DFT (PBE) gives GaMg₃BN₄ (P2/m) a volume of 12 A^3/atom.

r2SCAN+U gives cobalt protactinium oxide (CoPa₂O₆) (Pbcn) a volume of 12 A^3/atom.

hybrid DFT (HSE06) gives BaRa₂PoO₆ (R3̄) a volume of 19 A^3/atom.

r2SCAN+rVV10 gives rubidium tin iodide (Rb₂SnI) (I4̄2m) a volume of 50 A^3/atom.

DFT (PBE) predicts that rubidium lithium copper telluride (Rb₂LiCuTe₂) (P4̄m2) has a volume of 31 A^3/atom.

DFT (r2SCAN) gives chromium tungsten oxide (CrWO₄) (P2/c) a volume of 11 A^3/atom.

DFT (r2SCAN) predicts that cobalt beryllium arsenide (Co₅Be₄As) (R3̄m) has a volume of 9 A^3/atom.

r2SCAN+U predicts that Cs2Ag2Cr3O11 (P1) has a volume of 21 A^3/atom.

r2SCAN+rVV10 predicts that Cs2PoCl6 (Fm-3m) has a volume of 32 A^3/atom.

DFT (r2SCAN) gives Li4Cu7S7 (P3m1) a volume of 15 A^3/atom.

r2SCAN+rVV10 predicts that RbKBe2As2 (P-3m1) has a volume of 23 A^3/atom.

DFT (PBE) predicts that orthorhombic GaLaO₃ has a volume of 12 A^3/atom. When GaLaO3 (Pnma) is measured, the volume is 11.74 Å³/atom (diffraction).

DFT (r2SCAN) predicts that barium lutetium magnesium oxide (BaLu₂MgO₅) (Immm) has a volume of 13 A^3/atom.

r2SCAN+U gives MnAsO₄ (P1̄) a volume of 13 A^3/atom. In the lab, MnAsO4 (P21/c) shows a volume of 11.89 Å³/atom (293 K, diffraction).

DFT (r2SCAN) predicts that iridium oxide (Ir₂O₃) (Pbcn) has a volume of 11 A^3/atom.

r2SCAN+D4 predicts that LaTeI (P21/c) has a volume of 40 A^3/atom.

r2SCAN+rVV10 gives orthorhombic CaKF₃ (Pnma) a volume of 16 A^3/atom.

hybrid DFT (HSE06) gives CClF₃ (Cmc2₁) a volume of 23 A^3/atom.

DFT (r2SCAN) predicts that rubidium potassium sulfide (RbKS) (P4̄3m) has a volume of 36 A^3/atom.

r2SCAN+rVV10 gives rubidium iron telluride (RbFe₂Te₃) (Cmcm) a volume of 31 A^3/atom.

DFT (PBE) gives NbO₅P (P4/nmm) a volume of 13 A^3/atom. Experiment gives NbO5P (P4/n) a volume of 11.97 Å³/atom (diffraction).

DFT (r2SCAN) predicts that BeCN₂ (P4̄m2) has a volume of 6 A^3/atom.

DFT (PBEsol) gives iron tin antimonide (Fe₃SnSb₂) (Cmmm) a volume of 17 A^3/atom.

DFT (r2SCAN) gives intermetallic Sc₄PtBi₂ (I4/mcm) a volume of 25 A^3/atom.